Formula & Symmetry & System & Theory & Remark & Result & experimental value \\
\hline
monoclinic NiWO4 & No. 13 & +0.75% biaxial strain in the (001) plane & mBJ & - & net moment 0.3 μB per atom & - \\
TiMoS4 & P-6m2 & - & GFN1-xTB (tight binding) & doubtful: it relaxed to a cell whose proportions differ from the given one's by over 8% & volume 18 Å³ per atom & - \\
orthorhombic KBiTi2O6 & No. 38 & - & DFT-PBE & doubtful & mean electron mass 2.64 electron masses & - \\
Pb3C2Ge & P3m1 & - & MACE-MPA-0 (machine-learned potential) & - & elastic constant C44 14.49 GPa; Poisson's ratio (Hill average) 0.361; longitudinal speed of sound in a polycrystal 2.932 km/s; transverse speed of sound in a polycrystal 1.369 km/s; elastic Debye temperature 162.4 K & - \\
monoclinic ZrGe3Si2N8 & No. 5 & -1.5% biaxial strain in the (001) plane & PET-OMAD-S (machine-learned potential) & - & energy relative to the unstrained cell 5.491 meV/atom; mean in-plane stress, positive in tension -5.369 GPa & - \\
In5Ga3Se8 & C2 & - & DFT-PBE & - & computed band gap 0.4 eV & - \\
CdHgSSe & R3m & at 4 GPa & DFT-PBE & without LO-TO splitting & top optical phonon 260 cm⁻¹ & - \\
tetragonal Pb2SnTiO6 & No. 123 & - & PW91 & - & computed smallest direct gap 1.858 eV & - \\
Sb2Se2Te & - & nanosheet, +4.5% biaxial strain in its plane & HSE06@PBE & doubtful & ionization potential 5.5 eV & - \\
CsCl-type RuAl & - & -4.5% uniaxial strain along [001] & DFT-PBE & - & volume 13 Å³ per atom & unstrained RuAl (Pm-3m): volume 13.39 Å³/atom (diffraction) \\
monoclinic Ir2PtNiSi4 & No. 6 & +3% uniaxial strain along [001] & DFT-PBE & - & volume 14 Å³ per atom & - \\
SiSn & Cm & +3% shear strain between [100] and [010] & DFT-PBEsol & - & energy relative to the unstrained cell 2.300 meV/atom; shear stress 0.931 GPa & - \\
CoCuTe4 & P21/c & - & DFT (LDA) & - & volume 21 Å³ per atom & - \\
tetragonal TbCoAgB2 & No. 119 & - & PET-OMat-S (machine-learned potential) & - & bulk modulus 150 GPa & - \\
PtCu & Pm-3m & - & DFT-r2SCAN & doubtful: it includes the strain energy of another functional's geometry & energy relative to the Amm2 structure -149.0 meV/atom & - \\
trigonal SnGeSi4 & No. 156 & +0.75% uniaxial strain along [1-100] & DFT-PBE & - & mean transverse strain -0.146 % & - \\